First-principles data

PET-OMat-S+D3(BJ) (machine-learned potential) predicts that WMoS2Se2 in P3m1, #156 (+1% equibiaxial strain in (0001)) has a cell volume per atom of 18.9 Å^3/atom. PBEsol predicts that LaH2F in P6/mmm, #191 (uniaxially strained by +0.8% along [11-20]) has a cell volume per atom of 17.2 Å^3/atom. revPBE gives Mg4In2SbAs in P4/mmm, #123 a cell volume per atom of 23.8 Å^3/atom. PET-OMAD-S (machine-learned potential) predicts that defect chalcopyrite ZnIn2Se4 has a cell volume per atom of 26.5 Å^3/atom. Measurements on it find a volume of 26.60 Å³/atom (diffraction). PET-OMat-S (machine-learned potential) predicts that GaIn2As3 in Cmcm (remark: doubtful: it relaxed to a cell whose proportions differ from the given one's by over 8%) has a cell volume per atom of 26.7 Å^3/atom. r2SCAN gives TlBiTe2 in R-3m, #166 a cell volume per atom of 35.7 Å^3/atom. PBE gives ScGaN2 in P-4m2 a cell volume per atom of 13.2 Å^3/atom. PBE+U gives CaNi2Cr2O8 in P1, #1 a cell volume per atom of 12.1 Å^3/atom.